Crystal; Space group; System; Theory; Remark; Result; expt.
orthorhombic Si₇C; Amm2; -3% biaxial strain in (010), no Poisson relaxation; HSE06 hybrid DFT; -; mean density of states in a window of roughly ±0.2 eV centred on EF 0.059 states/eV per atom; -
trigonal CaCd₇O₈; P3m1; -; GGA-PBEsol; -; bulk modulus 96 GPa; -
Pt5Ag; Cmmm; -; HSE06 hybrid DFT; -; enthalpy of formation 0.0 eV atom⁻¹; -
α-lead(II) oxide; -; biaxial ε∥ = -1.5%, (110) plane; r2SCAN+rVV10; -; minimum optical phonon frequency ω_min at the Γ point (imaginary modes negative) 86.55 cm-1; -
LiO; P42/mnm; +0.8% uniaxial strain along [100]; DD-RSH-CAM; -; theoretical VBM–CBM gap 9.0 eV; unstrained LiO (P63/mmc): optical gap = 3.0 eV (powder, 295 K, UV/Vis diffuse reflectance)
trigonal PbRuTeO₆; P312; biaxial ε∥ = +2%, (0001) plane; HSE06 hybrid DFT; -; "largest local spin magnetic moment μ_spin 1.338 μB; ΔE vs. the undeformed cell 10.51 meV per atom; average in-plane stress (tensile positive) 5.833 GPa"; -
monoclinic BaIn₂TeSe₃; C2; biaxial ε∥ = -3%, (100) plane; r2SCAN meta-GGA; -; mean atomic volume 32 A^3/atom; -
monoclinic ScSbSe₃; P2₁/m; -; PET-OMat-S (machine-learned potential); -; mean atomic volume 28 A^3/atom; -
NaBiSSe; R3m; -; GGA-PBEsol; -; "shear modulus (VRH average) 23.96 GPa; aggregate Young's modulus Y (VRH) 60.05 GPa; C11 84.47 GPa; C12 25.41 GPa; C13 24.58 GPa"; -
cubic ScNbCo₄; F4̄3m; biaxial ε∥ = +1%, (110) plane; rMS-RPBEl; -; "mean density of states in a window of roughly ±0.2 eV centred on EF 1.290 states/eV per atom; ΔE vs. the undeformed cell 2.698 meV per atom; average in-plane stress (tensile positive) 3.529 GPa"; -
trigonal WVS₃Se; P3m1; biaxial ε∥ = +1%, (0001) plane; rVV10; without LO-TO splitting; top zone-centre optical mode 391 cm-1; -
HfTi3Zn2; P4mm; -; GGA-PBEsol; -; "resistivity–mean free path product in the basal plane 9.416 10⁻¹⁶ Ω m²; c-axis resistivity scaling figure of merit (ρ0λ) 16.36 10⁻¹⁶ Ω m²; ν_VRH 0.301; longitudinal sound speed in the polycrystalline material 5.074 km s⁻¹; polycrystalline shear wave velocity 2.705 km s⁻¹; Debye characteristic temperature from elastic data 353.2 K"; -
trigonal InAl₂As₂Sb; P3m1; -; SevenNet-0 (machine-learned potential); without LO-TO splitting; top zone-centre optical mode 316 cm-1; -
tetragonal CoNiIr₄; P4/mmm; -; HSE06 hybrid DFT; doubtful; minimum optical phonon frequency ω_min at the Γ point (imaginary modes negative) 61.26 cm-1; -
orthorhombic VRuIr₂O₈; Immm; -; PBEsol+U; doubtful: the run may have ended in a false, metastable or unconverged electronic or spin state; magnetic moment per atom 0.0 μB per atom; -
cubic MgRh₂Si; Fm3̄m; -; rSCAN; -; "mean density of states in a window of roughly ±0.2 eV centred on EF 0.315 states/eV per atom; average vF 4.739 10⁵ m/s"; -
rock-salt germanium selenide; Fm3̄m; -; LC-ωPBE; doubtful: the cell's symmetry or starting geometry may have kept it from a lower structure; mean atomic volume 22 A^3/atom; GeSe (Pnma): volume = 22.57 Å³/atom (diffraction)
cubic Hf₃Sn; Pm3̄n; in the unit cell of Nb₃Sn; HSE06 hybrid DFT; without LO-TO splitting; top zone-centre optical mode 232 cm-1; -
3R-MoSSe; R3m; +1.5% biaxial strain in the (0001) plane; PBEsol on HSE06 bands + spin-orbit coupling; doubtful; "μn (directional avg., T = 300 K) 122.2 cm²/(V s); electron mobility μn (avg. in strained plane, T = 300 K) 183.1 cm²/(V s)"; -
tetragonal TaZr₂Mo₅; I4/mmm; -; HSE06 hybrid DFT; without LO-TO splitting; top zone-centre optical mode 246 cm-1; -
Ti2CuPd5; I4/mmm; -2.4% biaxial strain in the (001) plane; DFT-LDA; -; "mean density of states in a window of roughly ±0.2 eV centred on EF 1.229 states/eV per atom; degree of spin polarisation around EF 27.96 %; largest local spin magnetic moment μ_spin 0.267 μB"; -
SrCa2Ga4; Immm; +1.2% biaxial strain in the (001) plane; HSE06 hybrid DFT; -; mean atomic volume 27 A^3/atom; -
orthorhombic AgHSe; Aem2; -; rVV10; without LO-TO splitting; top zone-centre optical mode 2221 cm-1; -
orthorhombic Cs₂CdSeS; Ima2; -; SCAN+rVV10; -; mean atomic volume 36 A^3/atom; -